First-principles data

| crystal | space group | method | incompressibility [GPa] | expt. |
|---|---|---|---|---|
| Co$_{2}$FeP$_{3}$ | Pnma | r2SCAN | 213 | - |
| Fe3CoAl4 | P4/mmm | r2SCAN | 145 | - |
| Sc$_{2}$TeZn | Cmcm | r2SCAN | 60 | - |
| C$_{4}$TiW$_{3}$ | R-3m | r2SCAN | 364 | - |
| D019 WCo3 | P63/mmc | r2SCAN | 254 | - |
| brucite Mg(OH)2 | P-3m1 | r2SCAN+rVV10 | 61 | bulk modulus = 39.6 GPa (brucite (CdI2-type, trigonal), 300 K, synchrotron powder X-ray diffraction under pressure) |
| Al$_{3}$Zn | Pm-3m | r2SCAN | 89 | - |
| AuBi$_{4}$Te$_{3}$ | R-3m | r2SCAN+D4 | 34 | - |